Computed values

[WC] BaZnGe2O6 (R-3): wavenumber of the lowest-lying optical phonon at the Brillouin zone centre (negative if imaginary) = 64.16 cm-1
[SCAN+rVV10] tantalum dioxide (TaO2) (P-3m1): electronic DOS in a window of about ±0.2 eV centered on the Fermi energy = 0.691 states/eV per atom, average vF = 3.178 10⁵ m/s
[HSE03] YCo2As2 (I4/mmm): calculated electronic band gap = 0.00 eV
[DFT (PBEsol)] intermetallic NbIr (Pnma): E_form = -0.46 eV/atom
[SevenNet-0 (machine-learned potential)] VNi5 (Cmmm) (remark: without LO-TO splitting): highest optical phonon frequency at Γ = 278 cm-1
[r2SCAN meta-GGA] β-iron monoboride: electronic DOS in a window of about ±0.2 eV centered on the Fermi energy = 0.528 states/eV per atom, degree of spin polarisation around EF = -43.32 %, shear modulus (VRH average) = 159.3 GPa, Young's modulus E in the Hill approximation = 387.5 GPa, largest atomic spin magnetic moment = 2.180 Bohr magnetons, polycrystalline Poisson's ratio ν (Hill average) = 0.216 [measured: Young's modulus = 343.23 GPa (293 K), ordered moment = 1.1 μB (for Fe, 4 K, magnetisation), Poisson's ratio = 0.15]
[SOGGA] intermetallic Cu6Sn (R-3m): electronic DOS in a window of about ±0.2 eV centered on the Fermi energy = 0.293 states/eV per atom
[HSE06 hybrid DFT] ZrPtS4 (I41md) (remark: doubtful: it includes the strain energy of another functional's geometry): E_form = -0.76 eV/atom
[SCAN+rVV10] intermetallic Co3NiCu2 (P4mm), ε_biax = +1% in the (001) plane: calculated electronic band gap = 0.00 eV
[r2SCAN meta-GGA] titanium cobalt nickel silicide Ti2CoNiSi2 (R3m), ε_biax = +2% in the (0001) plane: cell parameter a = 3.931 angstrom, c = 19.85 angstrom, density ρ = 5.055 g/cc, average nearest-neighbor distance = 2.357 angstrom, shortest bond length from Ni to its first coordination sphere = 2.352 angstrom, maximum distance from Ni to its first-shell neighbors = 2.414 angstrom
[vdW-DF-cx] epsilon-Ti2N (P42/mnm): electronic DOS in a window of about ±0.2 eV centered on the Fermi energy = 0.482 states/eV per atom
[optB88-vdW] beta-zinc pyrovanadate (C2/m): directionally averaged hole effective mass (harmonic mean) = 1.935 m0
[rVV10] intermetallic Mn3FePt4 (P4/mmm) (remark: not the ground state): c13 = 147.4 GPa, c33 = 240.3 GPa, c44 = 96.07 GPa, largest atomic spin magnetic moment = 3.837 Bohr magnetons, magnetocrystalline anisotropy energy (MAE, easy axis positive) = 1.796 meV/atom, K_MCA (> 0 for an easy axis) = 19.07 MJ/m³
[N12] palladium platinum nickel germanide PdPt2NiGe2 (P3m1), 1.5 GPa: cell volume per atom = 14.4 Å^3/atom
[r2SCAN meta-GGA] FeNi12Ag3 (P4/mmm): electronic DOS in a window of about ±0.4 eV centered on the Fermi energy = 0.963 states/eV per atom, degree of spin polarisation around EF = -68.38 %, largest atomic spin magnetic moment = 3.098 Bohr magnetons
[HSE06 hybrid DFT] YLu2As3 (I4/mmm) (remark: doubtful: it includes the strain energy of another functional's geometry): E_form = -1.73 eV/atom